Calculated properties

compound  space group  case  functional  remark  calculated bandgap energy [eV]  measured
Y2Sc2O  P4/mmm, No. 123  8 GPa  DFT-r2SCAN  -  0.00  -
MgCd6S7  R3m, No. 160  biaxially strained by +0.75% in the (0001) plane  DFT-HSE06  -  2.35  -
Sc3Cu2Zn  P4/mmm, No. 123  -  SG4  -  0.00  -
RbLiH2Br2Cl2  C2, No. 5  +2.4% uniaxial deformation along [010], cell otherwise fixed  HSEsol  -  5.57  -
MgIn2SiO6  R-3, No. 148  -  optB88-vdW  -  2.23  -
Hf3Ga3Al2  Pmmm, No. 47  fixed Ti3Ga3Al2 cell  DFT-HSE06  -  0.00  -
TiRh2Ga  Fm-3m, No. 225  -  PBEsol+DMFT  -  0.00  -
He  Fm-3m, No. 225  -  optB86b-vdW  -  17.91  -
Hf2Zr2S7Se  P3m1, No. 156  uniaxially strained by -1% along [0001]  HSE06+D3  -  1.18  -
SnSi2O6  C222  -1.2% biaxial strain in the (001) plane  HSE06@PBE  -  5.18  -
NaHSe  P4/nmm  on the lattice of NaHS  LC-ωPBE  -  8.42  -
BiNiO3  Imma  -  SCAN  -  0.00  BiNiO3 (triclinic distorted perovskite, P-1): band gap = 1.1 eV (powder, soft X-ray emission and absorption)
Zr2CoSi2  C2/m, No. 12  uniaxially strained by +1.5% along [001]  OFR2  -  0.00  -
YCo2Ga2  I4/mmm, No. 139  -  MS2  -  0.00  -
chalcopyrite AgGaSe2  I-42d, No. 122  1 GPa  DFT-HSE06  -  1.47  AgGaSe2 (chalcopyrite, I-42d) at ambient pressure: band gap = 1.74 eV (direct)
Pt2Sn3  P2_1/m, No. 11  -  DFT-HSE06  -  0.00  -
CS2  P42/mnm  -  optB86b-vdW  -  2.70  -
Eu2H3Cl  P-3m1, No. 164  -  M06-SX  -  1.11  -
Ti4SnSe10  P-3m1, No. 164  -  HSE06+D3(BJ)  doubtful  0.34  -
beta-GeTe  -  8 GPa  SCAN+rVV10  -  0.00  GeTe (R3m) at ambient pressure: optical gap = 0.8 eV (crystalline, approximate absorption edge, probably Burstein-shifted above the true gap)
Be2CdTe3  I4/mmm, No. 139  -  MS-PBEl  -  0.00  -
SrBi2O6  P-31m, No. 162  uniaxially strained by +3% along [11-20]  GW (G₀W₀@r2SCAN)  -  2.73  unstrained SrBi2O6 (P-31m): optical gap = 2.0 eV (diffuse reflectance)
CsCa2BiO5  Immm, No. 71  -  TASK  -  2.31  -
NbMo2CrN2  P4mm, No. 99  biaxially strained by +3% in the (001) plane  DFT-HSE06  doubtful  0.00  -
filled beta-cristobalite-type CsTaN2  Fd-3m  -  DFT-r2SCAN  -  2.49  band gap = 2.2 eV (powder, diffuse reflectance)
Ni3Au  P63/mmc  on the lattice of Ni3In  HSEsol  -  0.00  -
AmO2  Fm-3m  -  DFT (LDA)  doubtful  0.00  -
Sc3S2  R-3m, No. 166  -  DFT-r2SCAN  -  0.00  -
cinnabar (HgS)  P3221  -  r2SCAN+rVV10  -  1.92  band gap = 2.0 eV
Eu3HgSTe3  R3m, No. 160  ε_biax = +3% in the (11-20) plane, all other strains zero  DFT-PBEsol  -  0.00  -
ZrCu2Sn  P6_3/mmc, No. 194  ε_biax = -3.6% in the (0001) plane, all other strains zero  DFT-HSE06  -  0.00  -
FeRh2Al3  P4/mmm  +3.6% shear strain between [100] and [001]  OFR2  -  0.00  -